Task: estimate the HSE06 hybrid DFT result for monoclinic Hg2Cd2S3Te (Pc, no. 7).
Answer: theoretical band gap E_g 1.11 eV

Q: What does DFT-LDA give for orthorhombic Ga3InNP2As (Pmm2, no. 25) (biaxial ε_∥ = +3%, (001) plane) (remark: doubtful: the gap is so narrow that the bands may be crossed or inverted)?
A: The theoretical band gap E_g is 0.06 eV.

Q: What does r2SCAN meta-GGA give for rock-salt HfC (under biaxial strain of +3% in the (111) plane, other dimensions fixed)?
A: The theoretical band gap E_g is 0.00 eV.

Q: What does r2SCAN meta-GGA give for rhombohedral ScC3O6H3 (R3m, no. 160)?
A: The theoretical band gap E_g is 4.06 eV.

Task: estimate the DFT (PBEsol) result for cubic SnOsMn2 (F-43m, no. 216) (remark: doubtful).
Answer: theoretical band gap E_g 0.00 eV

Task: estimate the HSE06 hybrid DFT result for tetragonal ordered Sc0.75Al0.25N (I4/mmm, no. 139) (biaxial ε_∥ = +0.5%, (001) plane).
Answer: theoretical band gap E_g 1.41 eV

Task: estimate the HSE06 hybrid DFT result for tetragonal AlIn2Zr (I4/mmm, no. 139).
Answer: theoretical band gap E_g 0.00 eV

Task: estimate the MVS result for tetragonal ordered Sn0.5Ge0.5S2 (I-4, no. 82) (biaxial ε_∥ = +1.5%, (100) plane).
Answer: theoretical band gap E_g 3.28 eV

Q: What does optB88-vdW give for orthorhombic Sn2GaPtBa (Imm2, no. 44)?
A: The theoretical band gap E_g is 0.00 eV.

Task: estimate the revPBE0 result for tetragonal Al2InN3 (I-4m2, no. 119) (biaxial ε_∥ = +0.5%, (001) plane).
Answer: theoretical band gap E_g 3.66 eV

Q: What does PBEsol+DMFT give for orthorhombic VTiTaSi6 (Fmm2, no. 42)?
A: The theoretical band gap E_g is 0.00 eV.

Q: What does GW (G₀W₀@r2SCAN) give for ZrS2 (R-3m) (-0.5% biaxial strain in the (0001) plane)?
A: The theoretical band gap E_g is 1.87 eV.
Measurements on unstrained ZrS2 (1T, P-3m1) find a band gap of 1.7 eV.

Task: estimate the HSE06 hybrid DFT result for vacancy-ordered double perovskite PbRb2Cl6 (lattice fixed to that of Rb2PoCl6).
Answer: theoretical band gap E_g 2.46 eV

Task: estimate the LAK result for trigonal InAl3P3Bi (P3m1, no. 156) (remark: doubtful: the gap is so narrow that the bands may be crossed or inverted).
Answer: theoretical band gap E_g 0.09 eV

Q: What does BEEF-vdW give for orthorhombic Al2PdRu2 (Fmm2, no. 42)?
A: The theoretical band gap E_g is 0.00 eV.

Task: estimate the HSEsol result for tetragonal Al5Pd (I4/mcm, no. 140).
Answer: theoretical band gap E_g 0.00 eV